Cu3Au-type Pd3Sn by r2SCAN meta-GGA -> heat of formation -0.50 eV atom⁻¹
TlPdF6 (space group P-1, #2) by r2SCAN+rVV10 -> heat of formation -1.73 eV atom⁻¹
La2SiO5 (space group P21/c) by HSE06 hybrid DFT -> heat of formation -3.46 eV atom⁻¹
CuZn2AlSe4 (space group I-42m, #121) by r2SCAN+rVV10 -> heat of formation -0.78 eV atom⁻¹
BaB6 (space group Pm-3m) by r2SCAN+rVV10 -> heat of formation -0.52 eV atom⁻¹; vs observed: formation enthalpy -79.6 kcal/mol (298 K)
Sc3Hf2N4 (space group P-3m1, #164) by rev-vdW-DF2 -> heat of formation -1.85 eV atom⁻¹
Na2GeS3 (space group P-1, #2) by r2SCAN+rVV10 -> heat of formation -0.98 eV atom⁻¹
CsHg3Bi (space group I4mm, #107) by r2SCAN+rVV10 -> heat of formation -0.23 eV atom⁻¹
Ga3AlN4 (space group Pmn21) by HSE06 hybrid DFT -> heat of formation -0.80 eV atom⁻¹
KSb (space group P21/c, #14) by r2SCAN meta-GGA -> heat of formation -0.58 eV atom⁻¹; vs observed: formation enthalpy -82.42 kJ/mol, or -0.4271 eV/atom (298.15 K, National Bureau of Standards selected value)
La2SnO (space group P4/nmm) by HSE06 hybrid DFT -> heat of formation -1.88 eV atom⁻¹
LuMg2 (space group Fd-3m) by r2SCAN meta-GGA -> heat of formation -0.04 eV atom⁻¹
FeCo4Ni7 (space group P-1) by r2SCAN meta-GGA -> heat of formation -0.03 eV atom⁻¹
Sc2(CN2)3 (space group R-3c, #167) by r2SCAN meta-GGA -> heat of formation -0.86 eV atom⁻¹
Ca(N3)2 (space group Fddd, #70) by r2SCANh -> heat of formation -0.17 eV atom⁻¹; vs observed: formation enthalpy 3.5 kcal/mol (298 K)
Zr2Si (space group I4/mcm, #140) by r2SCAN meta-GGA -> heat of formation -0.83 eV atom⁻¹; vs observed: formation enthalpy -50 kcal/mol (CuAl2 type, 298 K)